Experimentally, ZrV2 (Fd-3m) has a band gap of 0 eV (a metal, no gap). At the GGA-PBEsol level, C15 ZrV2 (space group Fd-3m) shows a calculated E_gap of 0.00 eV. Experiment gives In0.75Ga0.25P (P63mc) a band gap of 1.6 eV (nanostructure, 10 K, photoluminescence assigned to band-to-band emission). According to GGA-PBE, In3GaP4 (space group Cm, No. 8) ((100) in-plane biaxial strain of +0.5%) has a calculated E_gap of 0.46 eV. In experiments on NaNbO3 (Pm-3m), the band gap is 3.29 eV (cubic perovskite). At the vdW-DF-C09 level, NaNbO3 (space group Pm-3m) shows a calculated E_gap of 1.50 eV. As measured, C (adamantine) has a band gap of 5.6 eV (300 K). At the r²SCAN+D3(BJ) level, 4H diamond (C) (space group P63/mmc, No. 194) shows a calculated E_gap of 4.78 eV. At the HSE06 hybrid DFT level, a two-dimensional (2D) nanosheet of V2Se3Te (lattice fixed to that of Mo2Se3Te) (remark: doubtful: the run may have ended in a false, metastable or unconverged electronic or spin state) shows a calculated E_gap of 0.53 eV. According to GGA-PBE, Cr2HF (space group P-4m2, No. 115) (at 6 GPa) (remark: not the ground state) has a calculated E_gap of 0.00 eV. In experiments on unstrained Na2SrGeS4 (trigonal), the band gap is 3.8 eV. According to rVV10, Na2SrGeS4 (space group I-42m, No. 121) (+3% axial strain in the [001] direction) has a calculated E_gap of 2.41 eV. At the GW (G0W0@PBEsol) level, InB3N4 (space group P-6m2, No. 187) shows a calculated E_gap of 1.25 eV. Experiment gives unstrained MgO (NaCl type, Fm-3m) a band gap of 8.0 eV. According to r2SCAN meta-GGA, MgO (space group Fm-3m, No. 225) ((111) in-plane biaxial strain of -2.4%) has a calculated E_gap of 5.59 eV. In the lab, HfSiO4 (amorphous) shows a band gap of 6.0 eV. At the GGA-PBEsol level, HfSiO4 (space group P-4m2) shows a calculated E_gap of 2.21 eV. According to GLLB-SC, a two-dimensional (2D) nanosheet of WMoSe4 (uniaxial ε = +2.25% along the shortest lattice translation) has a calculated E_gap of 2.04 eV. According to HSEsol, Cr2HfZrN4 (space group Cmmm, No. 65) ((001) in-plane biaxial strain of -4.5%) has a calculated E_gap of 0.00 eV. When CuBiSeCl2 (Pnma) is measured, the band gap is 1.33 eV (powder, 300 K, diffuse reflectance). At the HSEsol level, CuBiSeCl2 (space group Cmcm, No. 63) shows a calculated E_gap of 1.65 eV. According to GGA-PBE, HfZr3O8 (space group I-42m, No. 121) ((001) in-plane biaxial strain of +1.5%) has a calculated E_gap of 3.88 eV. At the GGA-PBEsol level, HfTiV2N4 (space group P2/m, No. 10) shows a calculated E_gap of 0.00 eV. At the r2SCAN meta-GGA level, TaNb3C2N2 (space group I4/mmm, No. 139) ((001) in-plane biaxial strain of -0.5%) shows a calculated E_gap of 0.00 eV.